DFT results

DFT-LDA run on VMoO5 in P4/n, +1.2% biaxial strain in the (001) plane finished: net spin moment = 0.0 μB/atom
DFT (PBE) run on Ca₃ZnF₈ in Cmmm finished: volume per atom = 15 A^3/atom
BLYP run on γ-Si₃N₄, under biaxial strain of -1.6% in the (110) plane finished: conduction-band effective mass = 0.39 m0 [expt.: Si3N4 (amorphous): electron mass 0.5 m_e (film, approximate value)]
LAK run on Au₃Sn in P6̄m2, pressurized to 7.5 GPa finished: D(E) averaged from about 0.2 eV below to about 0.2 eV above E_F = 0.286 states/eV per atom, mean magnitude of the group velocity on the Fermi surface = 12.15 10⁵ m/s
MACE-MPA-0 (machine-learned potential) run on Ru₂Ni₂Cu in C2/m, under biaxial strain of -1.6% in the (100) plane finished: strain energy = 6.771 meV atom⁻¹, mean in-plane stress σ_∥ (positive = tensile) = -5.508 GPa
PW91 run on CaZrCo4Si4 in C2/m (remark: doubtful: it includes the strain energy of another functional's geometry) finished: formation energy = -0.7 eV atom⁻¹
DFT (PBE) run on Ba₂BiTaO₆ in C2/m finished: conduction-band effective mass = 0.49 m0
DFT (PBEsol) run on Zr₂SiC₃ in Cm finished: D(E) averaged from about 0.2 eV below to about 0.2 eV above E_F = 0.413 states/eV per atom
DFT (PBEsol) run on Ba₂ZrSnO₆ in Fm3̄m, constrained to the Ba₂TiSnO₆ lattice finished: lowest zone-center optical phonon frequency (negative if imaginary) = -61.85 cm⁻¹, mean electronic dielectric constant ε_∞ = 4.600, n_∞ (orientational average) = 2.145, optical anisotropy Δn (n_e − n_o) = 0.000
SevenNet-0 (machine-learned potential) run on wurtzite MgSe finished: volume per atom = 27 A^3/atom
SevenNet-l3i5 (machine-learned potential) run on CoAgCuPd in P3m1, under biaxial strain of +0.8% in the (0001) plane finished: strain energy = 1.271 meV atom⁻¹, mean in-plane stress σ_∥ (positive = tensile) = 1.612 GPa
DFT (PBEsol) run on Hf₂ZrNbS₈ in P4̄m2 finished: volume per atom = 19 A^3/atom
PET-OMat-S (machine-learned potential) run on D022 Mn₃Ga in I4/mmm finished: formation energy = -0.1 eV atom⁻¹
DFT-LDA run on CuAu-ordered GaAlAs₂ in P4̄m2 finished: lowest zone-center optical phonon frequency (negative if imaginary) = 82.32 cm⁻¹
DFT (PBEsol) run on BaPbSn₂O₆ in Amm2, under biaxial strain of +0.5% in the (001) plane finished: volume per atom = 14 A^3/atom
PET-OMAD-S (machine-learned potential) run on Mo₂S₃Te in P3̄m1, ordering with P3m1 symmetry, 5% of pairs unlike (remark: doubtful: it includes the strain energy of another functional's geometry) finished: formation energy = -0.7 eV atom⁻¹
DFT (PBEsol) run on LaFeAl₂O₆ in P4/mmm (remark: doubtful: it includes the strain energy of another functional's geometry) finished: formation energy = -2.4 eV atom⁻¹
PBE+U run on LiMnSbO₄ in P4₃22 finished: net spin moment = 0.0 μB/atom
DFT (PBE) run on Sn4S7Se in Pm (remark: doubtful: it includes the strain energy of another functional's geometry) finished: formation energy = -0.3 eV atom⁻¹
PBE+U run on GdFe₆Si₆ in P6/mmm finished: unit cell dimension a = 4.939 angstrom, unit-cell parameter c = 7.850 angstrom
PBE0 run on ZrSiC₂ in R3m finished: computed VBM–CBM gap = 2.4 eV
DFT-LDA run on Pb₂ZrSnO₆ in I4/m, pressurized to 8 GPa finished: computed VBM–CBM gap = 2.2 eV
DFT (r2SCAN) run on YNi₂B₂C in I4/mmm, under uniaxial strain of -3% in the [001] direction, other dimensions fixed finished: computed VBM–CBM gap = 0.0 eV [expt.: unstrained YNi2B2C (I4/mmm): band gap 0 eV (a metal, no gap)]
PET-OMat-S (machine-learned potential) run on NbMo in Cmmm finished: volume per atom = 17 A^3/atom
DFT (PBE) run on HfZrN₂ in P6̄m2, under biaxial strain of +1.6% in the (0001) plane finished: D(E) averaged from about 0.2 eV below to about 0.2 eV above E_F = 0.242 states/eV per atom
DFT (PBE) run on SnCdF4 in R-3m finished: Debye temperature Θ_D from the average sound velocity = 259.6 K
HSE06+D3(BJ) run on Sb₂Se₂Te, sheet, +0.75% in-plane biaxial strain finished: computed direct band gap = 1.246 eV
DFT (r2SCAN) run on Sb₂Te₃, sheet, +1.5% in-plane biaxial strain finished: E_vac − E_CBM = 4.4 eV
DFT-LDA run on VTe₂, sheet finished: highest spin moment of any atom = 0.220 μ_B
PET-OMat-S (machine-learned potential) run on BaSrTi₂O₆ in Fm3̄m, under biaxial strain of +4.5% in the (001) plane finished: volume per atom = 13 A^3/atom
rigid-ion Morse (force field) run on ZrO2 in P42/nmc, +3% uniaxial strain along [001] (remark: doubtful: this method may have relaxed the cell to another structure than the given one) finished: volume per atom = 11 A^3/atom [expt.: unstrained ZrO2 (P42/nmc): volume 11.13 Å³/atom (diffraction)]
DFT (PBEsol) run on AlBN₂ in P4̄m2 finished: ε(0) = 10